Calculated properties

Q: What does vdW-DF-C09 give for Hf3N2 (space group R3m)?
A: The density of states within about 0.2 eV of the Fermi level is 0.572 states/eV per atom.

Task: estimate the PBEsol result for Nb2CIn MAX phase.
Answer: volume 15.4 Å³ per atom

Task: estimate the r²SCAN result for TaMo (space group Cmmm).
Answer: volume 16.7 Å³ per atom

Q: What does PBEsol give for PbFCl-type BaFI (uniaxial strain ∥ [100]: +0.8%)?
A: The static dielectric constant is 9.9.
Experimentally, unstrained BaFI (P4/nmm) has a static permittivity of 8.8.

Task: estimate the EAM (force field) result for CoPd2Au2Cu (space group Pm) ((001) biaxial strain, ε = -1%).
Answer: volume 14.4 Å³ per atom

Task: estimate the PBE result for B1 silver(I) chloride ((110) biaxial strain, ε = +1.5%) (remark: without LO-TO splitting).
Answer: highest zone-center phonon frequency 101 cm⁻¹
When unstrained AgCl (Fm-3m) is measured, the highest zone-centre phonon is 105 cm⁻¹ (290 K, far-infrared reflection).

Task: estimate the PBE+D3(BJ) result for Sn2PtS5Se (space group P3m1) (uniaxial strain ∥ [0001]: -1%) (remark: doubtful).
Answer: hole mass (harmonic mean over directions) 1.012 m_e

Q: What does PBE give for GeSiN2O (space group P2_1) ((100) biaxial strain, ε = +3%)?
A: The calculated smallest direct gap is 3.154 eV.

Task: estimate the PBE result for HgZnSeTe (space group R3m).
Answer: formation energy -0.36 eV per atom

Q: What does PBE give for NiAs-type chromium monoantimonide (spins antiparallel between neighbouring (10-10) planes)?
A: The volume is 20.5 Å³ per atom.
In the lab, CrSb (P63/mmc) shows a volume of 19.88 Å³/atom (diffraction).

Q: What does PBE give for ordered Si0.5Ge0.5 (space group P6_3/mmc)?
A: The density of states within about 0.2 eV of the Fermi level is 0.353 states/eV per atom, the mean Fermi velocity is 11.78 10⁵ m/s and the energy relative to the wurtzite structure is 299.6 meV/atom.

Q: What does r²SCAN give for Al6N5P (space group Cm) ((001) biaxial strain, ε = -3%)?
A: The calculated smallest direct gap is 0.842 eV.

Q: What does PBE give for PdNiGe (space group P3m1)?
A: The formation energy is -0.30 eV per atom.

Q: What does LDA give for BiVO4 (bismuth orthovanadate) (space group P-1) (under an applied pressure of 5 GPa)?
A: The calculated band gap is 1.73 eV.

Q: What does AM05 give for LiInO2 (space group I41/amd) (-1.2% biaxial strain in the (001) plane)?
A: The energy relative to the unstrained cell is 2.293 meV/atom and the mean in-plane stress, positive in tension is -2.696 GPa.

Q: What does PBE give for LaNbO4 (lanthanum orthoniobate) (space group P2_1) (in the unit cell of YNbO4)?
A: The mean electron effective mass is 0.98 electron masses.

Task: estimate the PBEsol result for an isolated sheet of ordered W0.5Mo0.5S1.25Se0.75 (in-plane uniaxial ε = +1.2%, ⊥ shortest lattice translation) (remark: doubtful).
Answer: electron affinity 3.65 eV

Q: What does PET-OMat-S (machine-learned potential) give for Al5As2Sb3 (space group R3m) (remark: without LO-TO splitting)?
A: The highest zone-center phonon frequency is 356 cm⁻¹.

Q: What does PBE give for Hf2CN (space group Cm)?
A: The formation energy is -1.45 eV per atom.

Q: What does PBE give for LaInO3 (lanthanum indium oxide) (space group P3m1) (remark: doubtful: it includes the strain energy of another functional's geometry)?
A: The formation energy is -2.24 eV per atom.

Task: estimate the PBEsol result for ordered Cd0.5Zn0.5Te (space group P3m1).
Answer: volume 31.1 Å³ per atom

Q: What does PET-MAD-S 1.6 (machine-learned potential) give for SrMg2Al (space group P4/mmm)?
A: The elastic constant C44 is 37.08 GPa, the Poisson's ratio (Hill average) is 0.245, the longitudinal speed of sound in a polycrystal is 4.766 km/s, the transverse speed of sound in a polycrystal is 2.768 km/s and the elastic Debye temperature is 306.4 K.

Task: estimate the PBE result for LaYO3 (lanthanum yttriate) (space group Cm).
Answer: formation energy -3.48 eV per atom

Task: estimate the r2SCAN+D3(BJ) result for AgF (space group I4/mmm).
Answer: density 6.972 g/cm³, mean distance to the nearest neighbour 2.370 Å, lattice constant a 3.346 Å, lattice constant c 10.79 Å and mean distance from the Ag site to its first shell of neighbours 2.370 Å
Measurements on AgF (rock salt (B1), Fm-3m) find a density of 7.076 g/cm³.